When Al3 As2 P1 [Imm2] is calculated with GGA-PBE, the E$_{form}$ is -0.53 eV per atom.
We ran r2SCAN+D3(BJ) on Hg2 I6 Pb1 [R3m] and found that its m$_{h}$* (harmonic average over directions) is 0.899 m_0.
In the lab, unstrained Sn4SSe3 (alloy, Pnma) shows a band gap of 0.99 eV (77 K). When Sn4SSe3 [Pm] (+1% uniaxial strain along [001]) is calculated with GGA-PBE, the computed minimum direct band gap is 0.742 eV.
When CoPtNi2Si4 [Pm] is calculated with SevenNet-l3i5 (machine-learned potential) (remark: without LO-TO splitting), the highest optical phonon frequency at Γ is 383 cm^-1.
We ran GGA-PBEsol on Ag3 Sb1 [Pmmn] and found that its near-Fermi-level density of states (DOS, window half-width ≈ 0.2 eV) is 0.227 states/eV per atom.
We ran rVV10 on Ga4SeTe5 [Cm] (on the lattice of Sb4SeTe5) (remark: doubtful) and found that its near-Fermi-level density of states (DOS, window half-width ≈ 0.2 eV) is 0.442 states/eV per atom.
When Ga4P3As [Amm2] is calculated with SevenNet-l3i5 (machine-learned potential), the E$_{form}$ is -0.40 eV per atom.
When Na1 S2 Sm1 [P4/mmm] (biaxially strained by -2.4% in the (001) plane, cell otherwise fixed) is calculated with GGA-PBE, the net magnetic moment μ is 1.25 Bohr magnetons per atom.
When O4 Si1 Sn1 [Pc] (+2% uniaxial strain parallel to [010]) is calculated with r²SCAN, the electron band mass is 0.57 m_0.
We ran B3LYP on N8 Pb3 Si3 [R3] and found that its computed minimum direct band gap is 1.881 eV.
When Bi1 Mn2 Sb1 Yb1 [P3m1] (-0.8% uniaxial strain parallel to [0001]) is calculated with MACE-MPA-0 (machine-learned potential), the V/N is 26.2 A^3/atom.
Experiment gives unstrained TiO2 (brookite, Pbca) a band gap of 3.2 eV (direct). When brookite TiO$_{2}$ (biaxially strained by +1.6% in the (010) plane, cell otherwise fixed) is calculated with GFN1-xTB (tight binding), the computed band gap is 2.07 eV.
When NaLuZr2O6 [Fm-3m] is calculated with MACE-MPA-0 (machine-learned potential), the shear modulus (VRH average) is 68.05 GPa, the VRH Young's modulus is 179.7 GPa, the elastic stiffness c11 is 334.5 GPa, the elastic stiffness c12 is 83.14 GPa, the elastic stiffness c44 is 43.98 GPa and the ν (Hill average) is 0.321.
When Ag2 Br2 I1 Na1 [P3m1] is calculated with GGA-PBEsol (remark: without LO-TO splitting), the highest optical phonon frequency at Γ is 168 cm^-1.
When Ge1 Pd6 Si2 [P-6] is calculated with GGA-PBE, the E$_{form}$ is -0.62 eV per atom.
When Fe1 Ta2 Zr1 [P4/mmm] is calculated with SevenNet-l3i5 (machine-learned potential) (remark: without LO-TO splitting), the highest optical phonon frequency at Γ is 157 cm^-1.